First-principles data

ordered Ir₂Te₁.₂₅S₁.₇₅ in P1 was studied in r2SCAN, where its a-axis length equals 6.407 Å, its unit-cell edge length b equals 6.575 Å, its lattice parameter c equals 8.950 Å, its density ρ equals 10.57 g cm⁻³, its mean nearest-neighbour distance equals 2.440 Å and its shortest Te–X distance (X in the first shell) equals 2.500 Å. pyrite-type GeN2 in Pa-3 (-3% uniaxial strain along [111], other dimensions held) was studied in HSE06, where its calculated lowest direct band-gap energy E_dir equals 4.962 eV, its median photon energy hν for optical transitions equals 10.74 eV, its strain-induced change in total energy equals 17.05 meV atom⁻¹ and its uniaxial normal stress (compression negative) equals -21.51 GPa. C₁₈H₈B₂N₄O₄ in P-1 (at 3 GPa) was studied in r²SCAN+rVV10, where its average volume per atom equals 9.5 A^3/atom. Experiment gives C18H8B2N4O4 (P-1) at ambient pressure a volume of 11.64 Å³/atom (173 K, diffraction). Within rev-vdW-DF2, WSn₂S₃Te₂Se in Cm is found to have a formation energy per atom of -0.29 eV/atom. C18H8N4O2 in C2/m was studied in r2SCAN, where its directionally averaged hole effective mass (harmonic mean) equals 1.925 mₑ. Within HSE06, Sr2LuBiO6 in C2/m (+1.6% biaxial strain in the (010) plane) is found to have a calculated lowest direct band-gap energy E_dir of 3.761 eV, a strain-induced change in total energy of 5.817 meV atom⁻¹ and an average in-plane normal stress (+ tensile, − compressive) of 4.183 GPa. Within MACE-MPA-0 (machine-learned potential), Ni₆FeIr in P-3m1 (remark: without LO-TO splitting) is found to have a maximum zone-center phonon frequency (no LO-TO splitting) of 276 cm⁻¹. LuInAl₂O₆ in P4/mmm was studied in TM, where its average volume per atom equals 9.8 A^3/atom. TaTi₂Se₆ in C2/m (-3.6% biaxial strain in the (001) plane) was studied in r²SCAN+SOC, where its density of states within about 0.2 eV of the Fermi energy equals 0.407 states/eV per atom. C₆H₉AlF₃NO in P2₁/c was studied in rVV10 (remark: doubtful: two programs disagree under rVV10), where its average volume per atom equals 9.8 A^3/atom. carbon disulphide in Cmce was studied in HSE06+D3, where its onset energy of strong light absorption (abs. coeff. 10/μm) equals 4.330 eV, its reflectance R at λ = 589 nm equals 11.33 %, its n(589 nm) equals 2.014, its Im(ñ) at 589 nm equals 0.000, its n(193 nm) equals 0.062 and its Im(ñ) at 193 nm equals 0.576. CoCuAl₂ in P4/mmm (on the lattice of RuCuAl2) was studied in optB86b-vdW+SOC, where its net magnetic moment μ equals 0.15 Bohr magnetons per atom. Within PBEsol, CoNiAg in P3m1 (on the lattice of CoNiCu) is found to have a mean nearest-neighbour distance of 2.358 Å and an average distance from the Ag site to its 12 nearest neighbors of 2.517 Å. Within GAM, In3Al2N2P3 in R3m (-3% biaxial strain in the (0001) plane) is found to have an average volume per atom of 18.9 A^3/atom. Within r2SCAN, BiTiF6 in R-3 (remark: doubtful) is found to have a calculated band gap E_g of 0.00 eV. Within r2SCAN, Ti₃Co₅Al₂ in P4/mmm is found to have a density of states within about 0.2 eV of the Fermi energy of 0.354 states/eV per atom, a spin polarization near the Fermi level of 78.57 % and a highest spin magnetic moment among all atomic sites of 1.334 μB. Within M06-SX, MnPdSeS₃ in Cm (-0.8% uniaxial strain along [010]) is found to have a highest spin magnetic moment among all atomic sites of 3.726 μB. MnCoLiAu₆ in Cm was studied in HSE06 (remark: doubtful: it includes the strain energy of another functional's geometry), where its formation energy per atom equals -0.24 eV/atom. Within r2SCAN, GdCuSi in P6₃/mmc is found to have a density of states within about 0.2 eV of the Fermi energy of 0.316 states/eV per atom, a spin polarization near the Fermi level of 63.01 % and a highest spin magnetic moment among all atomic sites of 6.824 μB. Within r2SCAN, AgNa₂AsS₄ in Pmn2₁ is found to have a calculated lowest direct band-gap energy E_dir of 1.939 eV. Pt5CuSi in P4/mmm (on the lattice of Pt5AgSi) was studied in LDA, where its density of states within about 0.2 eV of the Fermi energy equals 0.823 states/eV per atom. Within r2SCAN, ordered Sr₀.₅Ca₀.₅Bi₃ in Amm2 is found to have a density of states within about 0.4 eV of the Fermi energy of 0.480 states/eV per atom. Within PBEsol, calcium disulfate in P-1 (remark: doubtful) is found to have a directionally averaged hole effective mass (harmonic mean) of 8.792 mₑ. TaCo₂ in Fd-3m (-4.5% uniaxial strain along [111]) was studied in r2SCAN, where its net magnetic moment μ equals 0.91 Bohr magnetons per atom. Within PBEsol+DMFT, VCu2 in Immm is found to have a maximum PM-phase persistent d-shell moment of 0.568 μB, a max. instantaneous d moment of 2.037 μB and a mass enhancement m*/m of 1.482. anti-Ruddlesden–Popper Ca₄As₂O was studied in HSE06 (remark: doubtful: it includes the strain energy of another functional's geometry), where its formation energy per atom equals -1.83 eV/atom. Within PBEsol, CdAlInS2Te2 in C2 is found to have an electron band mass of 0.18 mₑ. Within GW (G₀W₀@r²SCAN), RbPbGeO3F in P-6m2 (on the lattice of CsPbGeO3F) is found to have a calculated lowest direct band-gap energy E_dir of 4.880 eV. Within DD-r²SCANH, GeF4 in I-43m (at 1 GPa) is found to have a calculated band gap E_g of 12.41 eV. Within HSE06, ε-titanium(II) oxide (-0.75% biaxial strain in the (0001) plane) is found to have a density of states within about 0.2 eV of the Fermi energy of 0.053 states/eV per atom, a strain-induced change in total energy of 1.783 meV atom⁻¹ and an average in-plane normal stress (+ tensile, − compressive) of -3.495 GPa. Within r2SCAN, ordered Cs₁.₅Rb₀.₅S in P-4m2 is found to have a calculated band gap E_g of 2.24 eV. Within optB86b-vdW, ZrTaSnTe₆ in Cm (remark: doubtful: it includes the strain energy of another functional's geometry) is found to have a formation energy per atom of -0.43 eV/atom.